Simulation summary

PET-OMat-S (machine-learned potential) gives spinel cadmium thiochromite (+1% equibiaxial strain in (001), other strain components zero) an elastic strain energy of 1.976 meV per atom and a mean in-plane stress (negative in compression) of 1.598 GPa.
DFT (PBE) predicts that intermetallic Y₂CoAl₈ in P4/mmm, no. 123 has an a of 4.216 Å, a lattice parameter c of 11.18 Å, a crystal density of 3.784 g/cm^3, a mean nearest-neighbor separation of 2.750 Å, a shortest Al–X distance (X in the first shell) of 2.472 Å and a longest Al bond length in the first coordination shell of 3.027 Å.
PW91 gives Y₂HfZrO₇ (yttrium hafnium zirconium oxide) in Cm, no. 8 (in the Y₂HfGeO₇ lattice) (remark: doubtful) a hole effective mass (harmonic mean over directions) of 1.859 m0.
MEAM (force field) gives L10 NiFe in P4/mmm, no. 123 (ε_biax = +2% in the (110) plane) an average volume per atom of 11.7 Å3/atom. Measurements on unstrained NiFe (P4/mmm) find a volume of 11.49 Å³/atom (diffraction).
CHGNet 0.3.0 (machine-learned potential) gives SnPb₃Se₄ (tin lead selenide) in Cmmm, no. 65 (ε_biax = -1.5% in the (001) plane) an elastic strain energy of 0.935 meV per atom and a mean in-plane stress (negative in compression) of -0.323 GPa.
DFT (PBEsol) predicts that Ba₂TiRuO₆ (barium titanium ruthenium oxide) in Fm3̄m, no. 225 (initial symmetry I4/m) (remark: doubtful) has a spin polarisation of the electronic states near the Fermi level of -98.52 % and a largest local magnetic moment (spin contribution) of 1.052 μB.
PBE+U gives RbAgNiO₂ (rubidium silver nickel oxide) in Cccm, no. 66 a largest local magnetic moment (spin contribution) of 1.760 μB.
DFT (PBE) predicts that strontium monoxide in Fm3̄m, no. 225 (in the BaO lattice) has a K_0 of 25 GPa. In experiments on unstrained SrO (rocksalt, Fm-3m), the bulk modulus is 88 GPa (adiabatic).